DFT results

amorphous multicomponent oxide with In, Ga and Zn cations in a mole ratio of 10:1:1, O atom (bonded to 4 In; 3.56 Å from the defect) at an O vacancy (charge 0; the missing O was bonded to 3 In; nearest metals In at 2.0 Å, In at 2.1 Å, In at 2.3 Å, In at 2.9 Å and Zn at 3.2 Å); r²SCAN (remark: not checked against measurements; a learned potential made the glass; it may ionize in a larger cell; with the core hole its sign may differ); initial-state O 1s core-level binding energy shift relative to the O average in the defect-free film: 0.40 eV; initial-state O 1s core-level shift (CLS) from the same atom's binding energy in the pristine structure: 0.13 eV
the reaction Ir(CH2CHCH2)3* → Ir(CH2CHCH2)2(CH2CHCH)* + H* on Ir(111); optB88-vdW//rev-vdW-DF2 (remark: the same calculation in rev-vdW-DF2 missed its lab check; the barrier may be too low, as DFT didn't follow the whole path; no saddle, as the path falls straight to the products); energy of the highest point on the proposed path relative to the adsorbed reactant: 0.31 eV; apparent barrier along the proposed path, referenced to the gas-phase reactant: -1.10 eV
cubic zinc-blende AlN with 50% of the cations substituted by Lu, stress-free, one quasi-random Al24Lu24N48 cell; r²SCAN+rVV10; Al effective coordination number: 4.0; mean bond length around Al: 1.932 Å; Lu effective coordination number: 4.0; mean bond length around Lu: 2.172 Å; N effective coordination number: 3.6; mean bond length around N: 2.013 Å
interstitial oxygen in the asymmetric (2 -3 5)/(-1 0 -1) boundary with 104° misorientation in MnP-structured NiSi, site ranked 2 of 156 from the most stable by a learned potential, 0.79 solute atoms per nm²; RPBE (remark: not checked against measurements; may depend on the cell's size); segregation energy E_seg referenced to the lowest-energy site in bulk NiSi (negative = favorable): -2.59 eV
amorphous In-Ga-Zn oxide (In:Ga:Zn = 1:1:2), O atom (bonded to 3 In at 2.03 to 2.13 Å), defect-free, quenched sample 1; r²SCAN (remark: such values missed their lab check; a learned potential made the glass); ¹⁷O quadrupolar coupling constant C_Q: 5.81 MHz; electric field gradient asymmetry parameter: 0.38
GaF3(01-12) at its fivefold site, reaction Ga* + 3 F* + 3 Hacac(g) → Ga vacancy + Ga(acac)3(g) + 3 HF(g) at a top Ga atom (originally bonded to 5 F), 2.01 nm² cell; r²SCAN+rVV10 (remark: this method missed its lab check on which materials etch); overall reaction energy, normalised to the number of atoms removed: 3.48 eV
aqueous cleavage of the Si-O bond of Si(OSi(OH)3)2(OH)-OSi(OH)3 (a cluster model of SiO2) by acid hydrolysis with H3O⁺, 3 further explicit waters, etchant at 1 mol/L, associative path; ωB97M-V/SMD//B3LYP-D4 (remark: this method missed its lab check; probably too high, as the hydronium must stay beside the bond); electronic energy change on forming the reactant complex from the isolated reactants: -51.4 kJ mol⁻¹; ΔE‡_el (separated reactants → TS1, Si-O bond formation): 4.0 kJ mol⁻¹; relative electronic energy of the first intermediate (adduct, separated reactants = 0): -2.9 kJ mol⁻¹; electronic energy of TS2 (H transfer) relative to the separated reactants: 11.6 kJ mol⁻¹; Eel(INT2, adduct) − Eel(separated reactants): 4.8 kJ mol⁻¹; TS3 electronic energy referenced to the free reactants (Si-O bond-breaking and H-transfer step): 13.1 kJ mol⁻¹
α-cristobalite SiO2(101) with 4.9 single silanols per nm², band of the rock of CH3 bonded to O (2 modes per cell) at the reacting site after the step O-H* + Hf(MeCp)2Me(OMe) → O-Hf(MeCp)2(OMe)* + CH4, 1.6 nm² cell; rev-vdW-DF2 (remark: such values missed their lab check in r2SCAN+rVV10; the product may have lower forms); harmonic vibrational frequency (intensity-weighted average): 1149 cm^-1
amorphous In-Zn oxide (In:Zn = 1:3), In atom (bonded to 4 O; to 5 O without the defect; 2.62 Å from the defect) at an O vacancy (charge +2; the missing O was bonded to 4 In; nearest metals In at 2.2 Å, In at 2.5 Å, In at 2.6 Å, In at 2.6 Å and Zn at 2.9 Å); HSE06 on r²SCAN geometries (remark: such values missed their lab check, which had only other elements; a learned potential made the glass); indium-115 quadrupolar coupling C_Q: 397 MHz
Be-alloyed rock-salt MgO containing 2 Be in place of Mg per 16 formula units, one quasi-random cell, (001) film at +1% biaxial strain, space group P1; r²SCAN+rVV10 (remark: not checked against measurements); mean bond distance around Be: 1.623 Å; minimum bond length around Be: 1.590 Å; effective coordination number (ECoN) of Be: 3; largest deviation of Be from its ideal lattice site: 0.81 Å; mean bond distance around Mg: 2.090 Å; minimum bond length around Mg: 1.997 Å
wurtzite gallium mononitride, Ti in an interstitial position, charge +1, spin 3/2, about C3v symmetry, nucleus: Ga with 4 N at 1.95 to 1.96 Å, 3.8 Å from the atom with the most spin, mean of 3 alike; HSE (remark: the ground state is unsure; the isotropic part lacks core polarization); ⁶⁹Ga principal hyperfine coupling constant (smallest in magnitude): 17.1 MHz; ⁶⁹Ga principal hyperfine coupling constant (second largest in magnitude): 17.4 MHz; largest-magnitude principal value of the ⁶⁹Ga hyperfine tensor: 19.3 MHz
transition state for diffusion of N into the Si-terminated tetragonal MoSi2(112) surface, the most weakly bound atom of an adsorbed layer of 4.8 N atoms/nm² (4 per cell), with the others left on the surface, between its most stable site on the surface and that up to 2.15 Å deep; rev-vdW-DF2; vertical position of N above the clean surface's outermost atoms: -0.49 Å; d_min(N–Si): 1.71 Å; d(N–N) to the nearest other atom of the adlayer: 2.61 Å; QTAIM charge of N: -1.92 e
amorphous Si3N4 with surface densities of 4.3 NH2 and 4.3 NH per nm², reaction N-H* + MoCl5 → N-MoCl4* + HCl at a full inhibitor layer of HCOOH (bound by HCOOH + NH2* → CHO2* + NH3; 4.3 per nm²), 1.16 nm² cell, gas at 10 Pa; transition-state theory on optB88-vdW//r²SCAN+rVV10 (remark: not checked against measurements; its edge-sharing tetrahedra may be unusually reactive; one patch of a glass that a learned potential made; the slab has a lower form; with estimated vibrations); Ea(from adsorbed state, 400 °C) in the Arrhenius rate law: 1.18 eV; decadic logarithm of the rate coefficient in s⁻¹ for reaction out of the adsorbed state at 400 °C: 4.4; log10(k_−1/s⁻¹) for the reverse step at 400 °C: 5.5; lg of the reactive collision probability at the surface at 400 °C: -4.7
gas-phase dissociative electron attachment e⁻ + cyclohexanone → C6H9O⁻ (SMILES O=C1[CH]CCCC1) + H; CCSD(T)//ωB97X-D3(BJ) (remark: not checked against measurements); thermochemical reaction threshold ΔE(0 K): 2.35 eV
O-vacancy defect near the interface between Al2O3 and Al0.25Ga0.75N(0001), 2.7 Å into the amorphous Al2O3 from interface 1, the Ga face, (0001), of Al0.25Ga0.75N against Al2O3, at a site bonded to 4 Al; HISS (remark: one site in one model; shallow levels aren't counted; includes a wider rearrangement of the stack; a lower structure may be missing); lowest-energy charge state with the Fermi level at the Al0.25Ga0.75N valence band edge: 2 e; charge state with the lowest formation energy for EF at the CBM of Al0.25Ga0.75N: 0.00 e
gaseous butylphosphonic acid (BuPO3H2), C atom (bonded to 2 H and 2 C; C-C 1.52 Å), isolated molecule; PBEsol ΔSCF on r²SCAN+rVV10 geometries; C 1s BE (vs. E_vac, one-point calibration to experiment): 290.77 eV; C 1s core-level shift with respect to C bound to 4 H atoms in gaseous CH4: -0.07 eV
the reaction Si2H6* → SiH3SiH2* + H* on Rh(111) precovered with 1.9 acac per nm², 1.57 nm² cell, acac: acetylacetonate; r²SCAN+rVV10//rev-vdW-DF2 (remark: not checked against measurements; an adsorbed state may be short-lived; only a state on top of the layer, and a chemisorbed one may have been missed; it may split as it lands; a bond is so stretched that an adsorbate may be little more than its pieces; the slab's lower magnetic state isn't used); ΔrE for separately adsorbed species: -4.84 eV
decomposition of adsorbed cyclo[CH2CH2CH2CH2CH2] to adsorbed cyclo[CH2CH2CH2CH2CH] and adsorbed H on Si-terminated IrSi(011) (cell axes b < a < c); optB88-vdW//rev-vdW-DF2 (remark: not checked against measurements); ΔrE for separately adsorbed species: -0.34 eV
SiC (F-43m), Hf on Si's site at the extrinsic stacking fault on (111), charge 0; PBEsol on r²SCAN geometries (remark: not checked against measurements); segregation energy at the site closest to the fault plane (negative = bound): -0.150 eV
gaseous Se(vinyl), name: vinylselenium; binary-encounter-Bethe (BEB) theory on Hartree-Fock orbitals with an ωB97M-V threshold (remark: not checked against measurements); peak electron-impact total ionization cross section (TICS): 8.89 Å²; electron impact energy at maximum σ_ion: 64 eV
the reaction Si2H6* → 2 SiH3* on Si-terminated CoSi2(111) precovered with 16.1 Si per nm², 1.12 nm² cell; harmonic transition-state theory on optB88-vdW//rev-vdW-DF2 (remark: the same calculation in rev-vdW-DF2 missed its lab check on clean surfaces' barriers); log10 of the forward rate constant in s⁻¹ at 200 °C: 0.4; log10 of the forward rate constant in s⁻¹ at 300 °C: 2.4; log10 of the forward rate constant in s⁻¹ at 400 °C: 3.8; log10 of the reverse reaction rate per site in s⁻¹ at unit coverages and 300 °C: -8.0; log10 of the reactive sticking probability at 300 °C: -9.3
full-Heusler Ga2IrLi; RPBE (remark: not checked against measurements); electron-phonon interaction constant lambda: 0.884; transport electron-phonon coupling constant λtr: 0.883; logarithmic average phonon frequency ω_log: 8.56 meV; vs measured: electron–phonon coupling constant 0.57 (polycrystal, by McMillan's formula, inverted McMillan formula from Tc and the Debye temperature)
a-InGaZnO4 model prepared by cooling at 3 K/ps, O atom (bonded to 1 In, 1 Ga and 1 Zn; 3.63 Å from the defect) at interstitial H (charge -1; as H on metal; nearest metals Ga at 1.7 Å, Zn at 1.8 Å, Ga at 2.5 Å, In at 2.9 Å and In at 3.2 Å); HSE06 on r²SCAN geometries (remark: such values missed their lab check; a learned potential made the glass; usually not the lowest form at this charge); ¹⁷O quadrupolar coupling constant C_Q: -5.10 MHz
m-hafnium(IV) oxide, Ta incorporated on the Hf sublattice, charge +1, no free-carrier scattering, 1e20 defects/cm³, averaged over directions; r²SCAN + T-matrix and Boltzmann transport (remark: this method missed its lab check on dopants that give free carriers; the defect's scattering is probably a little low; the change in the bonds probably reaches beyond the atoms calculated; the host's anharmonic force constants fit less well than usual); κL at 200 K: 20.9 W m⁻¹ K⁻¹; κL at 400 K: 9.36 W m⁻¹ K⁻¹; κL at 600 K: 6.25 W m⁻¹ K⁻¹
cyclo[CCHCHCHCH] adsorbed on Al/Sc-terminated Al3Sc(111) precovered with 13.8 Al per nm², 1.16 nm² cell; optB88-vdW//rev-vdW-DF2 (remark: the same calculation in rev-vdW-DF2 missed its lab check on clean surfaces); energy of formation from CH4(g) and H2(g): 5.42 eV; adsorption energy difference from the bare surface (positive if weaker): 0.56 eV
F interstitial in a metal–insulator–metal stack of amorphous HfO2 with Ru(0001) electrodes, 2.7 Å inside the electrode from interface 1, 10.5×10¹³ per cm²; HSE (remark: one site in one model; run without spin); atoms-in-molecules (AIM) net charge on the fluorine atom: -0.76 e
reaction Cu(acac)* + H* → Cu* + Hacac* on Cu(111), Hacac: acetylacetone (enol), acac: acetylacetonate; harmonic transition-state theory on rev-vdW-DF2 (remark: this method missed its lab check on barriers; the saddle is only one stage's, and another may be higher; DFT didn't follow the whole path); log10 of the forward rate constant in s⁻¹ at 200 °C, per site at unit coverages: 1.9; log10 of the forward rate constant in s⁻¹ at 300 °C, per site at unit coverages: 4.0; log10 of the forward rate constant in s⁻¹ at 400 °C, per site at unit coverages: 5.4; log10 of the reverse reaction rate per site in s⁻¹ at unit coverages and 300 °C: 7.9
bare Ru(0001), intact adsorbed CF2, coverage 0.99 per nm²; r²SCAN on r²SCAN+rVV10 geometries; work function after adsorption: 5.29 eV
hydrogen-terminated silicon (111) with one hydrogen atom on every surface atom, band of the rock of CH3 bonded to N (mixed with the rock of CH3 bonded to C; the lower in wavenumber of 2 such; 6 modes per cell) at the reacting site after the step Si-H* + Hf(NEtMe)4 → Si-Hf(NEtMe)3* + HNEtMe, 1.2 nm² cell; GGA-PBEsol (remark: the product may have lower forms); harmonic vibrational frequency (intensity-weighted average): 1067 cm^-1
bare TiN (100) substrate, surface Ti atom (bonded to 5 N, and to O of the adsorbate; 0.1 Å below the adsorbate-free surface's top heavy atom; one of 2 alike) beside the adsorbed product of the step Ru(dmbd)(CO)3 → Ru(dmbd)(CO)2* + CO* (dmbd = 2,3-dimethylbutadiene), coverage 0.86 per nm²; r²SCAN ΔSCF on r²SCAN+rVV10 geometries (remark: its lab check passed, but had no case like this; the product may have lower forms); titanium 2p3/2 core-electron binding energy shift (ΔCEBE) from the same level in the substrate: 0.21 eV; Ti 2p3/2 CLS in the initial-state approximation, relative to the substrate peak: 0.29 eV; final-state component of the Ti 2p3/2 CLS (referenced to the substrate line): -0.08 eV
wurtzite AlN (P63mc), Al on N's site, charge -1, spin 1/2, about Cs symmetry, nucleus: N with 4 Al at 1.86 to 1.91 Å, 3.15 Å from the atom with the most spin, mean of 2 alike; HSE; ¹⁴N HFC principal value Aii (lowest in magnitude): 18.3 MHz; ¹⁴N HFC principal value Aii (second largest in magnitude): 18.3 MHz; largest-magnitude principal value of the ¹⁴N hyperfine tensor: 28.6 MHz; core spin-polarisation contribution to the ¹⁴N Fermi contact term: -3.12 MHz
reaction SiCl* → Cl* + Si* on Si-terminated MnP-type RhSi(011) (axes b < a < c); r²SCAN+rVV10//rev-vdW-DF2 (remark: not checked against measurements); ΔrE for separately adsorbed species: -0.35 eV